DFT results

According to HSE06, a neutral missing germanium atom (site 3 of 3) in ordered Sn₀.₃₇₅Si₀.₁₂₅Ge₀.₅ (Amm2) (32-atom supercell, referenced to the pure elements) (remark: doubtful: it includes the strain energy of another functional's geometry) has a ΔEf of 2.11 eV.
According to HISS, Ge₅S₂SeTe₂(010) (Cm) (7.9 Å slab) has a calculated energy band gap of 0.92 eV.
At the HSE06 level, a lutetium-for-yttrium substitution in PtSiY (Pnma) (1 out of 8) shows an average DOS within approximately ±0.4 eV of the Fermi level of 0.306 states/eV per atom.
At the PBEsol level, a neutral Sn-on-Rh antisite (site 2 of 3) in Sr2Rh4Sn3Bi (P-4m2) (30-atom cell, from the pure elements) shows a ΔEf of 1.12 eV.
At the r2SCAN+rVV10 level, a lead-for-yttrium substitution in In₃N₈Sc₃Y₂ (C2/m) (1 out of 4) shows an energy of substitution of 6.76 eV.
At the HSE12 level, BiTaO4 (P-1) shows a calculated maximum gap around the Fermi energy of 4.657 eV and a calculated energy of the lowest unoccupied state relative to the highest occupied state of 4.657 eV. Experimentally, it has a band gap of 3.06 eV (powder, UV-vis diffuse reflectance).
At the HSE06 level, AgCa₂Y(110) (P4mm) (12.9 Å slab) (remark: doubtful) shows an average DOS within approximately ±0.2 eV of the Fermi level of 0.814 states/eV per atom.
According to PBEsol, Hf₂N₂Zr (R3m) has a formation energy from the elements of -1.51 eV per atom.
At the PET-OMat-S (machine-learned potential) level, a lithium-for-cobalt substitution in CoTi (Pm3̄m) (1 out of 16) shows an energy of substitution of 1.14 eV.
According to optB86b-vdW, a tellurium-for-iodine substitution (site 3 of 3) in Ba₄I₅P (P1̄) (1 out of 15) (remark: doubtful: differences from other cells or methods may come from unequal k-meshes, smearings or other settings) has a largest atomic spin magnetic moment of 0.277 μB.
At the PBEsol level, the (010) surface of VMoO5 (Cm) (3.7 Å film) shows an E_vac − E_VBM of 5.28 eV.
According to PBEsol+DMFT, GeMnSc (I4/mmm) has a largest screened d-shell local moment in the paramagnetic phase of 2.014 μB and a maximum equal-time d-shell moment of 2.692 μB.
At the PET-OMat-S (machine-learned potential) level, GaMgZn(112̄0) (P6̄m2) (10.8 Å slab) shows a surface formation energy of 0.67 J m⁻².
According to LDA, BrF₂Rb(112̄0) (R3̄m) (9.1 Å slab) (remark: doubtful: it includes the strain energy of another functional's geometry) has a surface formation energy of 0.16 J m⁻².
According to r2SCAN+D3(BJ)+SOC, a mercury-for-indium substitution (site 2 of 4) in AlAs₃In₄P₂ (P1) (1 out of 12) has a calculated maximum gap around the Fermi energy of 0.726 eV and a calculated energy of the lowest unoccupied state relative to the highest occupied state of 0.000 eV.
At the r2SCAN level, CuV₉(010) (Cmmm) (5.9 Å slab) shows an E_vac − EF of 4.71 eV.